According to HSE06, Ac6NiI10 (actinium nickel iodide) (space group P-1, #2) has a calculated band gap of 0.4 eV.
At the PBE level, Ca2Hf5O12 (calcium hafnium oxide) (space group P1, #1) shows a D_calc of 8.01 g/cm3, an energy relative to competing phases of 15 meV per atom and a crystal binding energy relative to isolated atoms of 7.24 eV per atom.
As measured, Ca4Sb2O (I4/mmm) has a volume of 25.53 Å³/atom (diffraction). At the r2SCAN+rVV10 level, anti-Ruddlesden-Popper Ca4Sb2O (space group I4/mmm) shows a cell volume per atom of 25 Å³/atom.
At the r2SCAN level, half-Heusler TiNiSn shows a formation energy per atom of -0.6 eV per atom.
At the r2SCAN level, CsTlSn2Te6 (cesium thallium tin telluride) (space group P1, #1) (temperature: 200) shows a r2SCAN BTE lattice thermal conductivity along c at 200 K of 0.24 W m⁻¹ K⁻¹.
According to r2SCAN, U2CN (space group R-3m, #166) has a maximum on-site magnetic moment of 1.24 μB, a saturation magnetization of 0.57 T, an absolute value of the spin polarization at EF of 36 % and an energetic preference for ferromagnetism over the lowest-lying alternative ordering of 17 meV per magnetic atom.
According to r2SCAN+U, LiMoF6 (lithium molybdenum fluoride) (space group P-1, #2) has an energy relative to competing phases of -26 meV per atom.
At the PBE level, Ag2HfF6 (silver hafnium fluoride) (space group P-3m1, #164) shows a formation energy per atom of -2.5 eV per atom.